Calculated properties

Q: What does r2SCAN+D3(BJ) give for ErSBr (Pmmn)?
A: The cell volume per atom is 28.5 Å^3/atom.

Q: What does SevenNet-0 (machine-learned potential) give for TiV2Au (F-43m)?
A: The cell volume per atom is 15.5 Å^3/atom.

Q: What does HSE12 give for V6B3C (Amm2)?
A: The cell volume per atom is 9.3 Å^3/atom.

Q: What does PBE0 give for CsRb2LiF4 (Imm2)?
A: The cell volume per atom is 20.8 Å^3/atom.

Task: estimate the DFT-PBEsol result for Cr2InB2 (Cmmm) (+3% uniaxial strain along [010]).
Answer: cell volume per atom 10.7 Å^3/atom

Q: What does DFT (LDA) give for CdInGaSe2Te2 (C2) (at 2 GPa)?
A: The cell volume per atom is 27.5 Å^3/atom.

Q: What does DFT-PBEsol give for Ca2Hg2SiGe (P-6m2)?
A: The cell volume per atom is 23.1 Å^3/atom.

Q: What does DFT-HSE06 give for PtAu4 (I4/m) (-1.5% biaxial strain in the (100) plane)?
A: The cell volume per atom is 16.9 Å^3/atom.

Task: estimate the LDA+SOC result for Ba2PoTe (P4/mmm).
Answer: cell volume per atom 41.9 Å^3/atom

Task: estimate the BEEF-vdW result for Ta2Pd (I4/mmm).
Answer: cell volume per atom 17.2 Å^3/atom

Task: estimate the DFT-HSE06 result for L12 Pt3Ag (+2% uniaxial strain along [110]).
Answer: cell volume per atom 15.6 Å^3/atom
Experimentally, unstrained Pt3Ag (Pm-3m) has a volume of 14.83 Å³/atom (diffraction).

Task: estimate the WC result for PbGe5 (Imm2).
Answer: cell volume per atom 25.5 Å^3/atom

Task: estimate the DFT-r2SCAN result for La2AlSi (Amm2).
Answer: cell volume per atom 27.6 Å^3/atom

Q: What does PET-OMat-S (machine-learned potential) give for CaNiZn (Imma)?
A: The cell volume per atom is 17.6 Å^3/atom.

Q: What does BEEF-vdW give for Ga7PSb6 (I-4m2)?
A: The cell volume per atom is 29.1 Å^3/atom.

Q: What does DFT-HSE06 give for Sc2InYN4 (P4mm)?
A: The cell volume per atom is 12.5 Å^3/atom.

Q: What does r2SCAN+SOC give for AgSc2AsSe2 (I-4m2)?
A: The cell volume per atom is 27.8 Å^3/atom.

Q: What does DFT-r2SCAN give for PtCuAl2 (P-6m2)?
A: The cell volume per atom is 14.3 Å^3/atom.

Task: estimate the DFT-PBEsol result for Mg2Pd3Sn (P-3m1).
Answer: cell volume per atom 16.2 Å^3/atom

Task: estimate the rVV10 result for SbAsO2F2 (P1).
Answer: cell volume per atom 16.8 Å^3/atom

Task: estimate the DFT-r2SCAN result for Cu2InAlS4 (I-42m) (-1.5% uniaxial strain along [001]).
Answer: cell volume per atom 19.6 Å^3/atom

Q: What does SCAN+rVV10 give for Cs2SeI4 (I4/mmm)?
A: The cell volume per atom is 50.1 Å^3/atom.

Q: What does MS-PBEl give for Zr2AuAg (Cmmm)?
A: The cell volume per atom is 19.4 Å^3/atom.

Task: estimate the EAM (force field) result for MgAuPd2 (P4/mmm).
Answer: cell volume per atom 16.5 Å^3/atom

Q: What does DFT-r2SCAN give for ZrVMo (Imma)?
A: The cell volume per atom is 17.3 Å^3/atom.

Task: estimate the BLYP result for Nb3CN2 (Cm).
Answer: cell volume per atom 11.7 Å^3/atom

Q: What does DFT-HSE06 give for ZnCdO2 (P4/mmm) (+2.4% uniaxial strain along [001])?
A: The cell volume per atom is 11.7 Å^3/atom.

Q: What does r2SCAN+D3(BJ) give for Rb2RuO2Cl4 (I4/mmm)?
A: The cell volume per atom is 24.9 Å^3/atom.

Q: What does PET-MAD-S 1.6 (machine-learned potential) give for LiBeAs (P63mc)?
A: The cell volume per atom is 13.4 Å^3/atom.
Measurements on LiBeAs (P4/nmm) find a volume of 14.57 Å³/atom (diffraction).

Task: estimate the PET-MAD-S 1.6+D3(BJ) (machine-learned potential) result for tellurium trioxide (R-3c).
Answer: cell volume per atom 11.4 Å^3/atom
In experiments on it, the volume is 11.27 Å³/atom (diffraction).

Task: estimate the DFT-HSE06 result for In2Al2SbAs3 (P-4m2) (+0.75% uniaxial strain along [001]).
Answer: cell volume per atom 27.1 Å^3/atom

Task: estimate the DFT-r2SCAN result for HfTaAsP (P-6m2).
Answer: cell volume per atom 17.8 Å^3/atom